Simulation summary

Within DFT-LDA, GaAlP2 (gallium aluminum phosphide) (R3m) is found to have an average volume per atom of 20 Å3/atom. Within GGA-PBE, CdS4Se2Zn5 (P3m1) (uniaxial strain ε = +0.8% along [1-100]) is found to have an avg. transverse strain εT of -0.227 %. NaLiS2 (sodium lithium sulfide) (P3m1) was studied in r²SCAN, where its harmonic mean of the directional hole effective masses equals 1.367 m0. Within HSEsol, InGaAlP3 (indium gallium aluminum phosphide) (P3m1) is found to have a calculated direct band gap of 1.934 eV. Within vdW-DF-cx, Cl2F4K2Re (P4/mmm) (P = 3 GPa) is found to have a calculated energy gap of 0.0 eV. Sb8Se9Te3 (Pm) (uniaxial strain ε = -0.5% along [010]) was studied in PBE+D3(BJ), where its length of lattice vector a equals 11.43 Å, its lattice parameter b equals 4.031 Å, its c-axis lattice parameter equals 11.98 Å, its crystallographic density Dx equals 6.218 g/cc, its average nearest-neighbor distance equals 2.725 Å and its shortest Te–neighbor distance in the first coordination shell equals 2.939 Å. Within GGA-PBEsol, Ge5N8Si (F-43m) (+1% biaxial strain parallel to (111)) is found to have a calculated energy gap of 1.7 eV. L12 MnZn3 (Pm-3m) was studied in GGA-PBEsol (remark: not the ground state; doubtful: it includes the strain energy of another functional's geometry), where its energy relative to the P63/mmc phase equals -19.62 meV per atom. AuAlO2 (gold aluminum oxide) (R-3m) was studied in DFT-LDA, where its average volume per atom equals 11 Å3/atom. GeN4Si2 (P21/m) (uniaxial strain ε = +1% along [001]) was studied in DFT-LDA, where its calculated direct band gap equals 3.483 eV. Within GGA-PBEsol, γ-ferrous orthosilicate is found to have an average volume per atom of 10 Å3/atom. Experimentally, Fe2SiO4 (Fd-3m) has a volume of 9.98 Å³/atom (293 K, diffraction). Within LDA (VWN), BiCl2CuS (Cmcm) is found to have a calculated direct band gap of 0.575 eV. Experiment gives BiCl2CuS (Cmcm) a band gap of 1.44 eV (polycrystal, optical transmission). Mo2SSeTe2 (Cm) was studied in r²SCAN+rVV10, where its calculated direct band gap equals 0.812 eV. SeSnTe (P63mc) (P = 1.5 GPa) was studied in vdW-DF-C09, where its average volume per atom equals 28 Å3/atom. Within PET-MAD-S 1.6 (machine-learned potential), NbSbF (R3m) (remark: doubtful: it includes the strain energy of another functional's geometry) is found to have a heat of formation of -1.2 eV per atom. Al2AsInP2 (Cm) was studied in GGA-PBEsol, where its average volume per atom equals 23 Å3/atom. Within PBE+D3(BJ), Mo4Se7Te (Pm) is found to have a harmonic mean of the directional hole effective masses of 1.026 m0, a Hill-averaged shear modulus GH of 41.05 GPa, an isotropic Young's modulus in the Voigt–Reuss–Hill (VRH) scheme of 98.51 GPa and a Poisson's ratio νH in the Hill approximation of 0.200. Within r²SCAN, InAl2N3 (indium aluminum nitride) (Cmc21) (uniaxial strain ε = +1.5% along [001]) is found to have a calculated energy gap of 1.9 eV. Within rev-vdW-DF2, Cl2I2MnNi (Cm) (uniaxial strain ε = +0.8% along [001]) is found to have an average volume per atom of 26 Å3/atom. O5PbS2 (P21/c) (keeping the PbSe2O5 lattice) was studied in PBE+rVV10L, where its me* equals 2.31 m0. Within GGA-PBE, B2NP (P-4m2) (67% unlike-species pairs, Pm ordering) is found to have an average volume per atom of 9 Å3/atom. Ta3VO10 (tantalum vanadium oxide) (Pm) (uniaxial strain ε = -1% along [100]) was studied in r²SCAN, where its E(ε) − E(0) equals 1.248 meV per atom and its uniaxial stress (tension positive) equals -2.930 GPa. Within PET-MAD-S 1.6 (machine-learned potential), a 2D slab of germanium monotelluride (biaxial strain ε∥ = +3%) (remark: doubtful: it relaxed to a cell whose proportions differ from the given one's by over 8%) is found to have an E(ε) − E(0) of 10.67 meV per atom and a mean normal membrane stress (tension positive) of 1.089 N/m. Within WC, the Fe-Co-Pt-Ni compound FeCo2Pt3Ni2 (P4mm) is found to have a DOS within ~0.2 eV of EF of 1.218 states/eV per atom, a spin polarisation near the Fermi level of -58.54 % and a largest local magnetic moment (spin contribution) of 2.815 Bohr magnetons.